## α-AgF2 (space group Pbca, orthorhombic), -1% uniaxial strain parallel to [100]
rev-vdW-DF2 results
mean atomic volume: 14.0 Å3/atom
observed: unstrained AgF2 (Pbca): volume 13.59 Å³/atom (diffraction)

## SnGeSi2O8 (space group Pmmm, orthorhombic), +0.8% uniaxial strain parallel to [010]
rigid-ion Morse (force field) results
strain energy: 0.856 meV per atom
uniaxial stress (tension positive): 3.559 GPa

## Zn2SiO4 phase II, +2.25% shear deformation between [110] and [001]
MACE-MPA-0+D3(BJ) (machine-learned potential) results
strain energy: 1.183 meV per atom
shear component of the stress tensor: 1.452 GPa

## TaNb5N6 (space group P-62m, hexagonal), +1.6% (0001) biaxial strain
revPBE results
mean atomic volume: 11.2 Å3/atom

## BaNiAlF7 (space group C2/c, monoclinic)
DFT-r2SCAN results
maximum spin magnetic moment on a single atom: 1.770 μB

## Ag2CO3 (space group P21/m, monoclinic)
DFT-PBEsol results
remark: without LO-TO splitting
top zone-centre optical mode: 1496 cm-1

## BiNbO4 (space group Cmmm, orthorhombic)
DFT-PBEsol results
direction-averaged hole mass m_h (harmonic mean): 0.355 m_e
Hill-averaged shear modulus G_H: 61.13 GPa
Hill Young's modulus E_H: 163.1 GPa
Poisson's ratio ν_H in the Hill approximation: 0.334
polycrystalline longitudinal sound velocity: 5.830 km/s

## ordered Sn0.5Si0.125Ge0.375 (space group P3m1, trigonal), +3.6% shear deformation between [0001] and [11-20]
DFT-PBE results
near-Fermi-level density of states (DOS, window half-width ≈ 0.2 eV): 0.040 states/eV per atom
strain energy: 3.110 meV per atom
shear component of the stress tensor: 0.940 GPa

## ordered ZnTe0.5Se0.5 (space group P-4m2, tetragonal)
PBEsol+SOC results
calculated E_g (direct): 0.504 eV
observed: ZnTe0.5Se0.5 (alloy, F-43m): band gap 2.3 eV

## MgGeO3 (space group R32, rhombohedral), at 2 GPa
DFT-PBE results
lowest optical phonon frequency at Γ (imaginary shown as negative): 206.2 cm-1
mean clamped-ion dielectric constant: 3.835
static refractive index n(0) averaged over directions: 1.958
double refraction (n_e − n_o): 0.041
observed: MgGeO3 (phase not stated) at ambient pressure: refractive index 1.741 (at 589 nm, least principal value)

## AuInTe2 (space group R3m)
DFT-PBE results
near-Fermi-level density of states (DOS, window half-width ≈ 0.2 eV): 0.241 states/eV per atom
mean magnitude of the group velocity on the Fermi surface: 3.976 10⁵ m/s

## cubic K3Sb
DFT-PBEsol results
unit-cell parameter a: 8.370 angstrom
calculated density: 2.708 g/cm³
⟨d_NN⟩: 3.624 angstrom
shortest bond length from Sb to its first coordination sphere: 3.624 angstrom
maximum distance from Sb to its first-shell neighbors: 3.624 angstrom
observed: a = 8.493 Å (powder), density 2.59 g/cm³ (cubic, X-ray density)

## α-W2C (space group P-3m1, trigonal), -1.6% (0001) biaxial strain
DFT-r2SCAN results
calculated bandgap energy: 0.00 eV
observed: unstrained W2C (orthorhombic, Pbcn): band gap 0 eV (metallic, no gap)

## CrSSe (space group P3m1, trigonal)
rev-vdW-DF2 results
net magnetic moment μ: 0.70 μ_B/atom

## rock-salt InN (space group Fm-3m, cubic)
WC results
mean atomic volume: 12.8 Å3/atom
observed: InN (P63mc): volume 15.39 Å³/atom (diffraction)

## paraelectric LiNbO3, +1.5% (0001) biaxial strain, out-of-plane dimension fixed
HSE06@PBE results
calculated bandgap energy: 4.35 eV
observed: unstrained LiNbO3 (R3c): optical gap 3.8 eV (optical absorption)